First-principles data

At the GGA-PBEsol level, tetragonal NW in I4$_1$md, no. 109 shows an atomic volume of 10.0 Å3/atom. Experimentally, NW (P-6m2) has a volume of 10.23 Å³/atom (diffraction). According to MACE-MPA-0 (machine-learned potential), a Bi substitutional on Sb (Bi$_\text{Sb}$) (3-fold site) in monoclinic AsSb$_2$Se$_2$ in C2/m, no. 12 (sublattice concentration 1/12) (remark: doubtful: it includes the strain energy of another functional's geometry) has a ΔE$_{sub}$ of -0.15 eV. According to HSE, cubic GaMg$_3$Ni$_2$ in Fd$\bar{3}$m, no. 227 has a near-Fermi-level density of states (DOS, window half-width ≈ 0.4 eV) of 0.336 states/eV per atom. According to r²SCAN, a Ge substitutional on Nb (Ge$_\text{Nb}$) in monoclinic F$_4$NbOTl in C2, no. 5 (sublattice concentration 1/4) (remark: doubtful: it includes the strain energy of another functional's geometry) has a ΔE$_{sub}$ of 6.52 eV. At the PET-MAD-S 1.6 (machine-learned potential) level, a neutral vacancy on the Te sublattice (V$_\text{Te}$) (next to 2 Cd, 2 Pb and 2 Sn) in monoclinic CdPb$_3$Sn$_2$Te$_6$ in Pm, no. 6 (24-atom supercell, elemental reference states) shows an energy of formation of 2.09 eV. At the r²SCAN level, monoclinic PdNiY₂Si in #8 shows a calculated density of 6.504 g/cm^3, a mean nearest-neighbour distance of 2.629 Å, an average distance from Ni to its 10 nearest neighbors of 2.792 Å and an average distance from Pd to its 10 nearest neighbors of 2.824 Å. According to HSE06+D3(BJ), a sheet of Ni5SiSe2 in I4/mmm (1 layer) has a vacuum work function of 4.91 eV. According to HSE, neutral antisite Ga on the Pt sublattice (Ga$_\text{Pt}$) in tetragonal GaPt$_2$Ti$_3$ in P4/mmm, no. 123 (24 atoms per supercell) has a near-Fermi-level density of states (DOS, window half-width ≈ 0.4 eV) of 0.686 states/eV per atom.